Calculated properties

At the optB88-vdW level, hexagonal ordered Si0.5Ge0.5 [No. 194] shows a volume of 19.3 Å^3/atom. According to LDA, rhombohedral GeIn2STe3 [No. 160] has a lowest q = 0 optical phonon frequency ν_opt (minus sign if imaginary) of 34.55 cm-1. At the LDA level, trigonal ordered AlP0.5As0.5 [No. 156] ((0001) in-plane biaxial strain of +2%) (remark: without LO-TO splitting) shows an ω_max(Γ) of 455 cm-1. According to HSEsol, trigonal Si3P4 [No. 159] has a calculated min. direct gap of 1.358 eV. According to PET-MAD-S 1.6 (machine-learned potential), tetragonal InGa6YN8 [No. 111] has a volume of 12.6 Å^3/atom. At the HSE06@PBE level, trigonal Al3PAs2 [No. 156] shows a calculated electronic band gap of 2.05 eV. According to PBEsol, trigonal CoPtAl [No. 156] has a formation energy from the elements of -0.32 eV atom⁻¹. At the rSCAN level, rhombohedral Sr4GeSeTe4 [No. 160] shows a mh* (harmonic average over directions) of 0.545 m_0. At the r2SCAN level, CaAl2HfO6 [R32] (at 5 GPa) shows an a of 5.162 angstrom, a c lattice constant of 12.39 angstrom, a theoretical density of 6.423 g/cc, an average nearest-neighbor distance of 1.915 angstrom, a minimum first-shell coordination distance d_min of O of 1.835 angstrom and a longest O–X distance (X = first-shell neighbor) of 2.028 angstrom. At the PBEsol level, MnSi [P63/mmc] shows a total magnetic moment per atom of 1.19 μB per atom. As measured, MnSi (phase not stated) has a saturation moment per atom of 0.2 μB (spontaneous moment). According to PBE, Cd4Mg2S3Se3 [P-3m1] has a DOS near EF (about ±0.4 eV) of 0.084 states/eV per atom. At the PBEsol level, trigonal ordered Mg0.75Hg0.25S [No. 156] shows a mh* (harmonic average over directions) of 0.435 m_0. According to PBEsol, rhombohedral ordered Sc0.5Ga0.5N [No. 166] (remark: without LO-TO splitting) has an ω_max(Γ) of 660 cm-1. At the RPBE level, orthorhombic TaNb2N3 [No. 38] shows a calculated electronic band gap of 0.00 eV. At the PBE level, tetragonal TaO2 (tantalum dioxide) [No. 88] (remark: doubtful: the gap is so narrow that the bands may be crossed or inverted) shows a calculated electronic band gap of 0.14 eV. In the lab, TaO2 (P42/mnm) shows a band gap of 0.3 eV (film, spectroscopic ellipsometry). According to PBEsol, LiPdAl2 [Fm-3m] has a formation energy from the elements of -0.65 eV atom⁻¹. According to PET-MAD-S 1.6 (machine-learned potential), rhombohedral Hg2AsI [No. 160] (+1.6% biaxial strain parallel to (0001), zero out-of-plane strain) has a strain energy of 4.428 meV per atom and a direction-averaged in-plane stress σip (positive for tension) of 1.274 GPa. At the PBE level, In8N7As [Cm] shows a DOS near EF (about ±0.4 eV) of 0.058 states/eV per atom. According to HSE06@PBE, TlI [Fm-3m] (+0.5% biaxial strain in the (001) plane) has a calculated min. direct gap of 2.751 eV. In the lab, unstrained TlI (Cmcm) shows a band gap of 2.79 eV. At the PBE level, orthorhombic CaCO3 (calcium carbonate) [No. 62] ((001) in-plane biaxial strain of +2.4%) (remark: doubtful) shows a mh* (harmonic average over directions) of 2.951 m_0. At the PBEsol level, rhombohedral AuAl [No. 166] shows a DOS near EF (about ±0.2 eV) of 0.347 states/eV per atom, a Fermi velocity averaged over the Fermi surface of 10.42 10⁵ m/s and an energy relative to the Cmmm phase of -3.26 meV per atom. According to r2SCAN, LiCd [Fd-3m] (on the lattice of LiAl) has a DOS near EF (about ±0.2 eV) of 0.280 states/eV per atom and a Fermi velocity averaged over the Fermi surface of 11.67 10⁵ m/s. According to PET-OMAD-S (machine-learned potential), tetragonal CuGaBTe4 [No. 82] has an elastic constant C44 of 25.02 GPa. At the GLLB-SC level, Pb2P2O7 [P21/c] shows a conduction-band effective mass of 0.88 m_0.